Calculated properties

rhenium silicide (Re3Si4) (I4/mmm, No. 139) / DFT (r2SCAN) / a-axis lattice constant: 3.056 Å / length of lattice vector c: 19.47 Å / mass per unit volume: 12.25 g/cm3 / mean nearest-neighbour distance: 2.520 Å / shortest Si–neighbor distance in the first coordination shell: 2.473 Å / longest Si bond length in the first coordination shell: 3.056 Å
TiNbVW intermetallic (F-43m, No. 216) / DFT (r2SCAN) / a-axis lattice constant: 6.335 Å / mass per unit volume: 9.811 g/cm3 / mean nearest-neighbour distance: 2.743 Å / shortest W–neighbor distance in the first coordination shell: 2.743 Å / longest W bond length in the first coordination shell: 2.743 Å
zinc cadmium telluride (ZnCd5Te6) (P31m, No. 157) / LAK / computed VBM–CBM gap: 1.44 eV
Sc2Au3Ag intermetallic (P4mm, No. 99) / WC / DOS near E_F (about ±0.4 eV): 0.356 states/eV per atom
tin vanadium oxide (SnV2O6) (C2/c, No. 15), constrained to the SnNb2O6 lattice / PET-OMAD-S (machine-learned potential) (remark: without LO-TO splitting) / maximum zone-center phonon frequency (no LO-TO splitting): 864 cm-1
niobium rhenium sulfide (Nb3ReS8) (R3m, No. 160) / rVV10 / computed E_g^dir: 0.406 eV
Rb2LiAgThO4 (Cm, No. 8) / DFT (LDA) / ΔE_f: -2.28 eV per atom
BaMgPd2Zn2 intermetallic (P-3m1, No. 164), (11-20) in-plane biaxial strain of -0.5% / PET-OMat-S (machine-learned potential) (remark: without LO-TO splitting) / maximum zone-center phonon frequency (no LO-TO splitting): 227 cm-1
litharge (lead monoxide), -0.8% [100] uniaxial strain / DFT (LDA) / computed VBM–CBM gap: 0.96 eV [expt.: unstrained PbO (tetragonal alpha-PbO, P4/nmm): band gap = 1.9 eV (optical measurement)]
strontium calcium oxide (SrCa5O6) (C2/m, No. 12), (001) in-plane biaxial strain of -0.5% / DFT (PBEsol) / average volume per atom: 14.0 Å3/atom
cesium copper sulfide (CsCu4S3) (P4/mmm, No. 123) / OFR2 (remark: doubtful: the average over energy may be far from the value at the Fermi level itself, and can even change the other way) / DOS near E_F (about ±0.2 eV): 0.540 states/eV per atom
Mg2OS (Pmmn, No. 59), (001) in-plane biaxial strain of -0.8% / DD-PBE0 / computed E_g^dir: 4.875 eV
Ca4Rh2NiPdZn2 (Cm, No. 8) / DFT (r2SCAN) / mass per unit volume: 5.481 g/cm3 / mean nearest-neighbour distance: 2.690 Å / a-axis lattice constant: 6.943 Å / unit-cell parameter b: 8.675 Å / length of lattice vector c: 6.955 Å / interaxial angle β in the conventional cell: 106.8 degrees
cobalt silicide (Co3Si) (P63/mmc, No. 194), -2.4% [0001] uniaxial strain / hybrid DFT (HSE06) / computed VBM–CBM gap: 0.00 eV [expt.: unstrained Co3Si (phase not stated): band gap = 0 eV (metallic, no gap)]
Ba2ZrPbO6 (Fm-3m) / DFT (LDA) / direction-averaged optical dielectric constant: 5.090 / isotropically averaged refractive index n(λ → ∞): 2.256 / linear birefringence (e-ray index minus o-ray index): 0.000
AlScGa (P63/mmc) / DFT (PBEsol) (remark: without LO-TO splitting) / maximum zone-center phonon frequency (no LO-TO splitting): 275 cm-1
MgSnN2 (Cm), on the lattice of MgGeN2 / DFT (r2SCAN) (remark: without LO-TO splitting) / maximum zone-center phonon frequency (no LO-TO splitting): 801 cm-1
Cu10SnGe (C2/m), at 1.5 GPa / DFT (r2SCAN) (remark: without LO-TO splitting) / maximum zone-center phonon frequency (no LO-TO splitting): 245 cm-1
geikielite (magnesium metatitanate) (R-3, No. 148) / hybrid DFT (HSE06) / computed VBM–CBM gap: 5.37 eV [expt.: band gap = 3.7 eV (298 K)]
LiFeBr4 (I-4) / DFT (r2SCAN) / average volume per atom: 31.6 Å3/atom
gadolinium oxybromide (P4/nmm, No. 129) / TASK / computed VBM–CBM gap: 3.12 eV
TiIrCdAl (F-43m) / vdW-DF-cx / computed E_g^dir: 0.960 eV
strontium calcium ruthenium germanide (SrCaRu2Ge2) (P4mm, No. 99) / AM05 / ΔE_f: -0.47 eV per atom
BaCaCO3F2 (P63/mmc, No. 194) / SevenNet-0 (machine-learned potential) / ΔE_f: -2.88 eV per atom